Simulation summary

AgVF7 (C2/m, No. 12); r²SCAN+U; highest magnetic moment on any atom: 0.35 Bohr magnetons; saturation magnetic polarisation J_s: 0.00 T; E(lowest non-FM order) − E(FM): -28 meV per magnetic atom
RbCrF3 (P-62m); r²SCAN+U; highest magnetic moment on any atom: 2.83 Bohr magnetons; saturation magnetic polarisation J_s: 0.00 T; E(lowest non-FM order) − E(FM): -103.2 meV per magnetic atom
Fr5Cu4O9 (Immm, No. 71); r2SCAN meta-GGA; highest magnetic moment on any atom: 0.86 Bohr magnetons; saturation magnetic polarisation J_s: 0.00 T; E(lowest non-FM order) − E(FM): -94 meV per magnetic atom
LiMnN2 (I-42d); r2SCAN meta-GGA; highest magnetic moment on any atom: 1.48 Bohr magnetons; saturation magnetic polarisation J_s: 0.00 T; absolute value of the spin polarization at E_F: 0.0 %; E(lowest non-FM order) − E(FM): -7.8 meV per magnetic atom
Li5Ni3O8 (P2/c); r2SCAN meta-GGA; highest magnetic moment on any atom: 0.82 Bohr magnetons; saturation magnetic polarisation J_s: 0.00 T; E(lowest non-FM order) − E(FM): -1 meV per magnetic atom
Mn3WO6 (R3, No. 146); r²SCAN+U; highest magnetic moment on any atom: 4.19 Bohr magnetons; saturation magnetic polarisation J_s: 0.51 T; E(lowest non-FM order) − E(FM): -33 meV per magnetic atom; vs observed: ordered moment = 4.2 μB (Ni3TeO6-type, for Mn, 5 K, neutron powder diffraction)
LiCa3Fe2N3 (Cccm); r2SCAN meta-GGA; highest magnetic moment on any atom: 2.31 Bohr magnetons; saturation magnetic polarisation J_s: 0.00 T; E(lowest non-FM order) − E(FM): -207 meV per magnetic atom
CaMnO4H3 (P-1, No. 2); r²SCAN+U+rVV10; highest magnetic moment on any atom: 3.33 Bohr magnetons; saturation magnetic polarisation J_s: 0.00 T; E(lowest non-FM order) − E(FM): -3 meV per magnetic atom
Cd2FeO4 (C2/c, No. 15); r²SCAN+U; highest magnetic moment on any atom: 3.33 Bohr magnetons; saturation magnetic polarisation J_s: 0.00 T; E(lowest non-FM order) − E(FM): -31.1 meV per magnetic atom
yttrium nickelate (Pnma, No. 62); r²SCAN+rVV10; highest magnetic moment on any atom: 1.30 Bohr magnetons; saturation magnetic polarisation J_s: 0.22 T; E(lowest non-FM order) − E(FM): 12 meV per magnetic atom; vs observed: YNiO3 (phase not stated): ordered moment = 0.7 μB (for Ni, Ni4+ site, contracted octahedra, neutron diffraction)
PtRh2O4 (Pmn21); r2SCAN meta-GGA; highest magnetic moment on any atom: 0.30 Bohr magnetons; saturation magnetic polarisation J_s: 0.10 T; absolute value of the spin polarization at E_F: 31 %; E(lowest non-FM order) − E(FM): 25 meV per magnetic atom
ZrMn2FePt4 (P4/mmm, No. 123); r2SCAN meta-GGA; highest magnetic moment on any atom: 4.08 Bohr magnetons; saturation magnetic polarisation J_s: 0.30 T; absolute value of the spin polarization at E_F: 18 %; E(lowest non-FM order) − E(FM): -80.2 meV per magnetic atom
Gd2Cr3Pt15 (R-3m, No. 166); r2SCAN meta-GGA; highest magnetic moment on any atom: 7.00 Bohr magnetons; saturation magnetic polarisation J_s: 0.00 T; absolute value of the spin polarization at E_F: 0.0 %; E(lowest non-FM order) − E(FM): -23 meV per magnetic atom
Cs3MnS4 (P-421c); DFT (PBE); highest magnetic moment on any atom: 1.63 Bohr magnetons; saturation magnetic polarisation J_s: 0.00 T; E(lowest non-FM order) − E(FM): -1 meV per magnetic atom
Gd2RuGe2 (C2/m, No. 12); r2SCAN meta-GGA; highest magnetic moment on any atom: 7.23 Bohr magnetons; saturation magnetic polarisation J_s: 1.64 T; absolute value of the spin polarization at E_F: 11 %; E(lowest non-FM order) − E(FM): 6 meV per magnetic atom
Li2MnO3 (Cmc21, No. 36); r²SCAN+U (remark: the magnetic order is undecided); highest magnetic moment on any atom: 2.61 Bohr magnetons; saturation magnetic polarisation J_s: 0.70 T; E(lowest non-FM order) − E(FM): 0.0 meV per magnetic atom; vs observed: Li2MnO3 (C2/m): ordered moment = 2.29 μB (for Mn, roughly, at 10 K, by neutron diffraction, on a single crystal)